First-principles data

- BiSbSe3 in R3m: r²SCAN+rVV10 ΔEf -0.36 eV per atom
- β-cristobalite-type germanium dioxide in I-42d, tetragonal: revPBE+D3(BJ) V/N 15.5 A^3/atom; vs measured: GeO2 (P42/mnm): volume 9.26 Å³/atom (diffraction)
- tungsten diselenide in P63/mmc, hexagonal, at the lattice parameters of WS2: HSE06@PBE calculated minimum direct energy gap 2.058 eV; vs measured: WSe2 (P63/mmc): smallest direct gap 1.69 eV (as the energy of the A exciton, extrapolated to 0 K, by reflectance contrast spectroscopy, on a flake 20 nm thick)
- Ag4CuNiSn2 in Pmm2, orthorhombic: PW91 density of states within about 0.2 eV of the Fermi energy 0.351 states/eV per atom
- MnFe3 in C2/m, monoclinic, +3% strain applied along the [001] axis: GGA-PBE lattice constant a 4.348 Å, lattice parameter b 2.451 Å, lattice parameter c 8.454 Å, crystallographic density Dx 8.277 g/cm³, nearest-neighbor distance averaged over all atoms 2.451 Å, shortest bond length from Fe to its first coordination sphere 2.451 Å
- ordered Cd0.5Hg0.5Te in P-6m2, hexagonal, relaxed from P-6m2: r²SCAN V/N 35.3 A^3/atom
- HfGe2 in Cmcm, -0.5% biaxial strain in the (001) plane: GGA-PBEsol density of states within about 0.2 eV of the Fermi energy 0.271 states/eV per atom, strain energy 0.693 meV/atom, ⟨σ∥⟩ (tension positive) -1.099 GPa
- Al4TeSeS2 in P3m1, trigonal: r²SCAN+D3(BJ) ΔEf -0.78 eV per atom
- delta2-molybdenum mononitride, +3% strain applied along the [1-100] axis: MACE-MPA-0 (machine-learned potential) V/N 10.1 A^3/atom; vs measured: unstrained MoN (P63mc): volume 10.01 Å³/atom (diffraction)
- manganese selenide in P63/mmc, hexagonal, +1% strain applied along the [0001] axis: GGA-PBE V/N 19.2 A^3/atom; vs measured: unstrained MnSe (P63mc): volume 24.70 Å³/atom (diffraction)
- Sb2S3 in C2/m: revPBE+D3(BJ) (remark: doubtful: the k-points may have missed a band edge, or a crossing of bands) calculated band gap Eg 0.49 eV; vs measured: Sb2S3 (antimonite, Pnma): band gap 1.7 eV
- CdZn2Sn in F-43m: RPBE Fermi velocity averaged over the Fermi surface 10.24 10⁵ m/s
- ordered AuAl1.25Ga0.75 in P-42m, tetragonal, P-42m-ordered, unlike-pair fraction 58%: MACE-MPA-0 (machine-learned potential) compression modulus 91 GPa
- Fe3GaBi in R-3m, rhombohedral, -0.8% (0001) biaxial strain: GGA-PBE V/N 15.3 A^3/atom
- ordered Sc0.5In0.5N in P4/mmm, tetragonal, +0.5% strain applied along the [001] axis: DFT-LDA strain energy 0.192 meV/atom, uniaxial stress (tension positive) 1.258 GPa
- ordered InSe0.5S0.5 in R3m, rhombohedral: PBEsol+D3(BJ) wavenumber of the lowest-lying optical phonon at the Brillouin zone centre (negative if imaginary) 41.55 cm⁻¹
- Cs2O6IBr in Cm, monoclinic: revPBE+D3(BJ) wavenumber of the lowest-lying optical phonon at the Brillouin zone centre (negative if imaginary) 52.29 cm⁻¹
- Sn3PO4F3 in R3, rhombohedral, -0.8% strain applied along the [1-100] axis: GGA-PBE V/N 18.7 A^3/atom; vs measured: unstrained Sn3PO4F3 (R3): volume 17.34 Å³/atom (diffraction)
- LaY4P5 in R-3m, rhombohedral: HSEsol calculated band gap Eg 0.00 eV
- Ni2Ag3Cu2Ga in Pmmm, orthorhombic, -1% (001) biaxial strain: PET-OMat-S (machine-learned potential) V/N 14.0 A^3/atom
- gallium(II) sulfide, ultrathin sheet, both in-plane lattice constants changed by -1.2%: HSE06@PBE E_vac − E_VBM 6.81 eV
- MoSeTe in P-3m1: rVV10 compression modulus 44 GPa
- Si5C3 in Pm, monoclinic, under an applied pressure of 12 GPa: GFN1-xTB (tight binding) V/N 11.8 A^3/atom
- SbFeSe3 in R3, rhombohedral: GGA-PBEsol largest atomic spin magnetic moment 2.660 Bohr magnetons
- KBaTiBiO6 in F-43m, at 12 GPa: PBE+U me* 0.36 m_0
- ZrMoN2 in P4/mmm, tetragonal: revTPSS density of states within about 0.2 eV of the Fermi energy 0.644 states/eV per atom, Fermi velocity averaged over the Fermi surface 5.014 10⁵ m/s
- Cd3SSe2 in R3: r²SCAN hole effective mass (harmonic mean over directions) 0.305 m_0
- aluminum: r²SCAN density of states within about 0.2 eV of the Fermi energy 0.356 states/eV per atom, Fermi velocity averaged over the Fermi surface 15.29 10⁵ m/s, melting temperature Tm 1076 K; vs measured: melting point 932 K (fcc)
- Ge2BiSbTe5 in R3m: DFT-LDA ΔEf -0.10 eV per atom
- InB4As5 in R3m, rhombohedral: DFT-LDA V/N 16.1 A^3/atom
- VMo3Te2S6 in Pm, monoclinic, -0.8% strain applied along the [100] axis: rev-vdW-DF2 density of states within about 0.4 eV of the Fermi energy 0.397 states/eV per atom
- WO3 in P4/nmm: GGA-PBE V/N 14.2 A^3/atom; vs measured: volume 13.83 Å³/atom (diffraction)